- SrHfO3 [Pnma]: rev-vdW-DF2 a 5.808 angstrom, b lattice parameter 8.175 angstrom, unit cell dimension c 5.773 angstrom [measured: a = 4.069 Å (perovskite, on the paper's own axes)]
- ZnEr<sub>2</sub>BaO<sub>5</sub> [Pnma]: r2SCAN+D4 a 12.193 angstrom, b lattice parameter 5.650 angstrom, unit cell dimension c 6.982 angstrom [measured: a = 12.303, b = 5.697, c = 7.048 Å (diffraction, on the paper's own axes)]
- powellite (calcium molybdenum oxide): LAK a 5.245 angstrom, unit cell dimension c 11.461 angstrom [measured: a = 5.226, c = 11.43 Å (scheelite, 298 K, X-ray diffraction)]
- C15 TaV2 [Fd-3m]: BLYP polycrystalline shear modulus G 26.6 GPa, orientation-averaged Young's modulus 76.2 GPa, isotropic Poisson ratio ν 0.431, second-order elastic constant C<sub>11</sub> 226 GPa, second-order elastic constant C<sub>12</sub> 162 GPa, second-order elastic constant C<sub>13</sub> 162 GPa [measured: shear modulus 47.8 GPa (10 K, resonant ultrasound spectroscopy), Poisson's ratio 0.375 (300 K, resonant ultrasound spectroscopy); TaV2 (alloy, Im-3m): Young's modulus 143.8 GPa (295 K, resonant ultrasound spectroscopy)]
- thortveitite-type dimanganese diphosphate [C2/m]: B3LYP electronic dielectric constant 2.90
- hexagonal GaInO<sub>3</sub> [P6<sub>3</sub>/mmc], structure relaxed at the r²SCAN level: an optimally tuned hybrid with spin-orbit coupling calculated electronic band gap 4.0 eV [measured: GaInO3 (β-Ga2O3 type, C2/m): band gap 3.3 eV (approximate)]
- α-hafnium metal: LDA longitudinal velocity of sound 3.67 km s⁻¹, v<sub>T</sub> 1.94 km s⁻¹, Θ<sub>D</sub> 234 K [measured: longitudinal speed of sound 3.86 km/s (ultrasonic), transverse speed of sound 2000 m/s (hcp), Debye temperature 256 K (hcp (α), 0 K)]
- Ca4Al6WO16 [I-43m]: r2SCAN+rVV10 bulk elastic modulus 90 GPa [measured: Ca4Al6WO16 (sodalite type): bulk modulus 59 GPa]